ScTi5 (No. 189) by PBEsol => average DOS within approximately ±0.4 eV of the Fermi level 1.181 states/eV per atom
InZn (No. 141), using the InSn cell parameters by HSE06 => computed E_g 0.00 eV
SrNiF6 (R-3m), at 12 GPa by HSE06 (remark: without LO-TO splitting) => ω_max(Γ) 699 1/cm
MnFe2Si (Fm-3m), +1.5% uniaxial strain along [001], other dimensions held by r2SCAN+SOC => magnetic moment 0.75 μ_B/atom; vs experiment: unstrained MnFe2Si (Fm-3m): saturation moment per atom 0.525 μB (magnetization)
ScAlN2 (No. 123), (001) biaxial strain, ε = +2.4% by r²SCAN => length of lattice vector a 3.123 angstrom, lattice parameter c 4.258 angstrom, mass density 3.998 g/cm3, avg. NN distance r_NN 2.129 angstrom, minimum distance from Al to its nearest neighbors 2.129 angstrom, maximum first-shell bond length around aluminum 2.208 angstrom
Ti4MoCu3 (P4mm) by r²SCAN => heat of formation 0.01 eV atom⁻¹
TiTa2Nb3 (P4/mmm) by r²SCAN => heat of formation 0.04 eV atom⁻¹
Ta3NbAu6 (No. 38) by PBEsol => heat of formation -0.12 eV atom⁻¹
Pb5SSe3Te (R3m) by LDA => average volume per atom 27.5 A^3/atom
CuMgAs (No. 186) by LDA => heat of formation -0.30 eV atom⁻¹
Ba2SrCaSe4 (No. 65) by PBEsol => Γ-point frequency of the computational cell's topmost phonon branch 171.7 1/cm, enthalpy of mixing ΔH_mix from the Cmmm end members Ba3CaSe4 and Sr3CaSe4 33.91 meV per atom, orientationally averaged effective hole mass (harmonic average) 0.418 m_e, G_Hill 25.76 GPa, isotropic Young's modulus in the Voigt–Reuss–Hill (VRH) scheme 64.57 GPa, VRH Poisson's ratio 0.253
In4N3P (No. 121) by HSE12 => computed E_g 0.56 eV
Mg3CdO4 (No. 166) by HSE06 => computed E_g 3.88 eV
MoAlO4 (No. 65) by HSE06 => compression modulus 260 GPa
α-germanium telluride (No. 160), (0001) biaxial strain, ε = +0.5% by r²SCAN => out-of-plane strain ε_⊥ for the (0001) orientation -0.560 %
Al4P3As (No. 160) by PET-OMat-S (machine-learned potential) => frequency of the lowest Γ-point optical mode (negative values denote imaginary frequencies) 67.68 1/cm, lattice thermal conductivity at room temperature, averaged over x, y and z 46.19 W/m·K, phonon thermal conductivity perpendicular to the c-axis at room temperature 56.04 W/m·K, average lattice thermal conductivity of the isotopically pure crystal at room temperature 46.19 W/m·K
Pd2In3 (No. 164), (0001) biaxial strain, ε = -1.6% by HSE06 => frequency of the lowest Γ-point optical mode (negative values denote imaginary frequencies) 92.11 1/cm
ZrZnCoAl (F-43m) by r²SCAN => frequency of the lowest Γ-point optical mode (negative values denote imaginary frequencies) 133.4 1/cm
AlBAs2 (No. 160), external pressure of 20 GPa by PBE0 => computed minimum direct band gap 2.473 eV
AlAsTe2 (R3m) by PBEsol => heat of formation 0.04 eV atom⁻¹
PbH2CdO2Cl2 (No. 156) by r²SCAN => orientationally averaged effective hole mass (harmonic average) 1.674 m_e
HfNb2N (No. 129), (001) biaxial strain, ε = +3% by OFR2 => average volume per atom 15.3 A^3/atom
Sc2GaSi2 (No. 127) by PET-OMat-S (machine-learned potential) => average volume per atom 17.6 A^3/atom
β-dichromium nitride (No. 162) by HSE06 => computed E_g 0.00 eV; vs experiment: band gap 0 eV (metallic, no gap)